| formula | symmetry | case | method | remark | result | observed |
|---|---|---|---|---|---|---|
| Mn$_{2}$As | P4/nmm | spin-polarized, FM | DFT-PBEsol | - | average DOS within approximately ±0.2 eV of the Fermi level 0.624 states/eV per atom; spin polarization near the Fermi level -27.23 %; largest single-site spin moment (m$_{max}$) 2.821 μ_B | Mn2As (P4/nmm): ordered moment = 3.5 μB (for Mn, neutron powder diffraction) |
| 3R-TaS$_{2}$ | - | - | PBE+D3(BJ) | - | average DOS within approximately ±0.2 eV of the Fermi level 0.728 states/eV per atom; mean Fermi velocity ⟨v$_{F}$⟩ 2.787 10⁵ m/s; intraband plasma frequency ω$_{p}$ (isotropic average) 3.040 eV; in-plane Drude plasma frequency 3.695 eV; Drude ħω_p (c-axis component) 0.649 eV; product of resistivity and electron mean free path, averaged over directions 16.23 10⁻¹⁶ Ω m² | TaS2 (P63/mmc): plasma energy = 2.98 eV (single crystal, in the basal plane, in-plane reflectivity) |
| NaGaSe$_{2}$ | P$\bar{6}$m2 | in the InGaSe$_{2}$ lattice | PBE+D3(BJ) | - | average DOS within approximately ±0.2 eV of the Fermi level 0.583 states/eV per atom | - |
| RuNiCu | I4mm | in the CoNiCu lattice | DFT-PBE | - | average DOS within approximately ±0.2 eV of the Fermi level 1.064 states/eV per atom; mean Fermi velocity ⟨v$_{F}$⟩ 3.261 10⁵ m/s | - |
| PdAu$_{3}$Sn | P3m1 | -2.25% biaxial strain parallel to (0001), zero out-of-plane strain | DFT-r2SCAN | - | average DOS within approximately ±0.2 eV of the Fermi level 0.399 states/eV per atom; average in-plane normal stress (+ tensile, − compressive) -6.883 GPa | - |
| ordered W$_{0.5}$Mo$_{0.5}$N | P3m1 | - | DFT-PBE | doubtful: the average over energy may be far from the value at the Fermi level itself, and can even change the other way | average DOS within approximately ±0.2 eV of the Fermi level 0.675 states/eV per atom | - |
| body-centered cubic Ni | - | - | DFT-PBE | - | average DOS within approximately ±0.2 eV of the Fermi level 1.641 states/eV per atom; mean Fermi velocity ⟨v$_{F}$⟩ 2.681 10⁵ m/s; spin polarization near the Fermi level -68.69 %; largest single-site spin moment (m$_{max}$) 0.577 μ_B | Ni (Fm-3m): ordered moment = 0.62 μB (for Ni, neutron scattering) |
| TaWMoP3 | R3 | - | AM05 | - | average DOS within approximately ±0.2 eV of the Fermi level 0.499 states/eV per atom | - |
| Ba2HfRuO6 | P4/mmm, tetragonal | - | DFT-PBEsol | not the ground state | average DOS within approximately ±0.2 eV of the Fermi level 0.392 states/eV per atom; spin polarization near the Fermi level 7.54 %; largest single-site spin moment (m$_{max}$) 0.934 μ_B | - |
| ZrTaTe$_{4}$ | P$\bar{3}$m1 | +1.5% strain along [11$\bar{2}$0], no Poisson relaxation | rev-vdW-DF2 | - | average DOS within approximately ±0.2 eV of the Fermi level 0.573 states/eV per atom | - |
| Nb4CrN5 | R-3m | - | AM05 | - | average DOS within approximately ±0.2 eV of the Fermi level 0.466 states/eV per atom; spin polarization near the Fermi level -6.73 %; largest single-site spin moment (m$_{max}$) 1.853 μ_B | - |
| ZrZn$_{3}$ | P6$_{3}$/mmc | - | DFT-PBE | - | average DOS within approximately ±0.2 eV of the Fermi level 0.438 states/eV per atom | - |
| Ni$_{2}$GaAs | Pmn2$_{1}$ | - | DFT (LDA) | - | average DOS within approximately ±0.2 eV of the Fermi level 0.400 states/eV per atom | - |
| Ni$_{3}$PdGe$_{4}$ | Pm | strained +3% in shear between [001] and [010] | DFT-PBE | - | average DOS within approximately ±0.2 eV of the Fermi level 0.357 states/eV per atom; energy difference ΔE with respect to the unstrained lattice 2.506 meV/atom; τ$_{shear}$ 1.784 GPa | - |
| MoReS2Se2 | - | sheet, +3% uniaxial strain in its plane, at right angles to a shortest lattice vector | WC | - | average DOS within approximately ±0.2 eV of the Fermi level 0.467 states/eV per atom | - |
| Sn2Si3 | Cm | -2% biaxial strain in the (001) plane | SCAN | doubtful | average DOS within approximately ±0.2 eV of the Fermi level 0.072 states/eV per atom | - |